tetragonal zinc tin sulfide (ZnSn$_{4}$S$_{5}$) in I4/mmm, tetragonal | GGA-PBEsol | average volume per atom 23 Å3/atom
brownmillerite Sr$_{2}$In$_{2}$O$_{5}$ in Ima2, orthorhombic | GGA-PBEsol | average volume per atom 15 Å3/atom; vs measured: volume = 15.46 Å³/atom (diffraction)
tetragonal ordered ZnS$_{0.8}$Se$_{0.2}$ in I$\bar{4}$m2, tetragonal, (001) plane strained biaxially by +2.4% | optB88-vdW | average volume per atom 21 Å3/atom
monoclinic Sn$_{2}$GeSiO$_{8}$ in P2/m, monoclinic, (001) plane strained biaxially by +4.5% | revPBE+D3(BJ) | average volume per atom 11 Å3/atom
14H-SiC in P3m1, trigonal, under uniaxial strain of +0.8% in the [1$\bar{1}$00] direction | PET-OMat-S (machine-learned potential) | average volume per atom 11 Å3/atom; vs measured: unstrained SiC (P3m1): volume = 10.35 Å³/atom (diffraction)
trigonal ordered Cd$_{0.5}$Zn$_{0.5}$O in P3m1, trigonal, (0001) plane strained biaxially by -1.5% | GGA-PBEsol | average volume per atom 14 Å3/atom
monoclinic mercury zinc telluride (Hg$_{2}$ZnTe$_{3}$) in C2, monoclinic | GGA-PBE | average volume per atom 32 Å3/atom
η-AuSn$_{4}$ in Ccce, orthorhombic | PET-OMat-S (machine-learned potential) | average volume per atom 26 Å3/atom; vs measured: AuSn4 (Aea2): volume = 24.84 Å³/atom (diffraction)
trigonal ordered In$_{0.25}$Al$_{0.75}$N in P3m1, trigonal | PBE+D3(BJ) | average volume per atom 12 Å3/atom
orthorhombic Pb$_{2}$AsI in Amm2, orthorhombic, pressurized to 2 GPa | rev-vdW-DF2 | average volume per atom 31 Å3/atom
orthorhombic strontium aluminum titanium oxide (SrAl$_{2}$TiO$_{6}$) in Imm2, orthorhombic, (010) plane strained biaxially by -1% | rigid-ion Morse (force field) | average volume per atom 10 Å3/atom
tetragonal Ni-Ag-Cu compound NiAg$_{2}$Cu$_{4}$ in I4mm, tetragonal | vdW-DF-C09 | average volume per atom 13 Å3/atom
SnSi5C6 in Cm, -1.2% biaxial strain in the (001) plane | GFN1-xTB (tight binding) | average volume per atom 11 Å3/atom
TiMoSe4 in P-6m2, at 6 GPa | rev-vdW-DF2 | average volume per atom 19 Å3/atom
orthorhombic sodium arsenide (NaAs) in P2$_{1}$2$_{1}$2$_{1}$, orthorhombic, pressurized to 4 GPa | DFT-LDA | average volume per atom 21 Å3/atom
monoclinic nickel gold silicide (Ni$_{4}$Au$_{2}$Si$_{7}$) in C2/m, monoclinic | GGA-PBE | average volume per atom 14 Å3/atom
rhombohedral bismuth ruthenium oxide (BiRuO$_{3}$) in R3c, rhombohedral | DFT-LDA | average volume per atom 12 Å3/atom
NbWMo2 in P2/m, +1% biaxial strain in the (001) plane | PET-OMat-S (machine-learned potential) | average volume per atom 17 Å3/atom
chalcopyrite CuInSe2 in I-42d, +0.8% biaxial strain in the (100) plane | PET-OMat-S (machine-learned potential) | average volume per atom 25 Å3/atom; vs measured: unstrained CuInSe2 (I-42d): volume = 24.24 Å³/atom (diffraction)
Au2BrF in I41md | SevenNet-0+D3(BJ) (machine-learned potential) (remark: doubtful: it relaxed to a cell whose proportions differ from the given one's by over 8%) | average volume per atom 20 Å3/atom
cubic Zr-Ni-Ag compound ZrNi$_{4}$Ag in F$\bar{4}$3m, cubic | GGA-PBEsol | average volume per atom 13 Å3/atom
TbAg₂Ga intermetallic in Fm3̄m, -2.4% uniaxial strain along [001] | GGA-PBEsol | average volume per atom 19 Å3/atom
tetragonal HgFI in P$\bar{4}$m2, tetragonal | PBE+D3(BJ) | average volume per atom 27 Å3/atom
tetragonal ordered Zr$_{0.5}$Ti$_{0.5}$O$_{2}$ in P$\bar{4}$m2, tetragonal | GGA-PBEsol | average volume per atom 10 Å3/atom